Calculated properties

nitratine (sodium nitrate), -0.75% biaxial strain in the (0001) plane / SevenNet-l3i5+D3(BJ) (machine-learned potential) / atomic volume 12.4 A^3/atom [experiment: unstrained NaNO3 (R-3c): volume = 12.48 Å³/atom (293 K, diffraction)]